## LaPdPt2Ga2 [P-3m1]
r²SCAN results
volume: 18.8 Å³ per atom

## tetragonal Ag1 La1 Te2 [P-42_1m, No. 113]
r²SCAN+rVV10 results
volume: 33.0 Å³ per atom

## rhombohedral Co3 Fe1 Ta2 [R-3m, No. 166]
r²SCAN results
volume: 13.1 Å³ per atom

## rhombohedral Mo1 Nb3 S7 Se1 [R3m, No. 160]
r²SCAN+rVV10 results
volume: 19.5 Å³ per atom

## monoclinic As2 La4 P1 Sb1 [P2/m, No. 10]
r²SCAN+rVV10 results
volume: 30.3 Å³ per atom

## orthorhombic Ca1 Fe2 Si3 [Cmcm, No. 63]
r²SCAN results
volume: 14.7 Å³ per atom

## monoclinic C12H10CdN2O8 [P2/c, No. 13]
r²SCAN+rVV10 results
volume: 9.7 Å³ per atom

## trigonal Cl6 K1 Mn1 V1 [P312, No. 149]
r²SCAN+U+rVV10 results
volume: 26.6 Å³ per atom

## hexagonal Al2 Hf6 Zn1 [P-62m, No. 189]
r²SCAN results
volume: 20.0 Å³ per atom

## monoclinic Au2 Pd2 Sc1 [C2/m, No. 12]
r²SCAN results
volume: 16.7 Å³ per atom

## Sc(NO3)3·5H2O [P-1]
r²SCAN+rVV10 results
volume: 9.5 Å³ per atom
experiment: volume 10.17 Å³/atom (173 K, diffraction)

## orthorhombic Ag2 La5 Rh2 [Cmce, No. 64]
r²SCAN results
volume: 27.7 Å³ per atom

## tetragonal Fe3 Si5 Yb2 [P4/mnc, No. 128]
r²SCAN results
volume: 14.4 Å³ per atom

## tetragonal B1 Cs1 N2 Na2 [I4/mmm, No. 139]
r²SCAN results
volume: 16.6 Å³ per atom

## K4Y3ThS8 [R-3m]
r²SCAN+rVV10 results
volume: 25.8 Å³ per atom

## monoclinic Cu3 La2 Zn2 [C2/m, No. 12]
r²SCAN results
volume: 20.7 Å³ per atom

## orthorhombic Ba1 Ce1 Ni1 S3 [Cmcm, No. 63]
r²SCAN results
volume: 23.3 Å³ per atom

## rhombohedral Ba5 H4 S2 [R-3m, No. 166]
r²SCAN+rVV10 results
volume: 28.1 Å³ per atom

## skutterudite Sn3Ir2Se3 [R-3]
r²SCAN results
volume: 22.9 Å³ per atom

## orthorhombic Pd1 Sn1 Sr2 [Amm2, No. 38]
r²SCAN results
volume: 32.2 Å³ per atom

## monoclinic I2 K8 O3 [C2/m, No. 12]
r²SCAN+rVV10 results
volume: 33.7 Å³ per atom

## EuInBr3 [Cmcm]
r²SCAN+rVV10 results
volume: 33.8 Å³ per atom

## C13H11N3O [P-1]
r²SCAN+rVV10 results
volume: 9.3 Å³ per atom

## tetragonal Nb3 Ti1 [P4/mmm, No. 123]
r²SCAN results
volume: 17.9 Å³ per atom

## tetragonal N2 Ni1 Zr2 [I4/mmm, No. 139]
r²SCAN results
volume: 12.1 Å³ per atom

## PmAgCr2O8 [I-4m2]
r²SCAN results
volume: 14.0 Å³ per atom

## CoPt2Zn [Cmmm]
r²SCAN results
volume: 13.8 Å³ per atom

## monoclinic Cs2 La1 Pr1 S4 [P2/m, No. 10]
r²SCAN+rVV10 results
volume: 31.9 Å³ per atom

## C11H10BrN3O [P-1]
r²SCAN+rVV10 results
volume: 10.0 Å³ per atom

## HfNbMoAl [F-43m]
r²SCAN results
volume: 17.6 Å³ per atom

## Sr2Pb2HoCu3O8 [P21/c]
r²SCAN+U results
volume: 14.3 Å³ per atom

## tetragonal Pd5 Zr3 [P4/mmm, No. 123]
r²SCAN results
volume: 17.6 Å³ per atom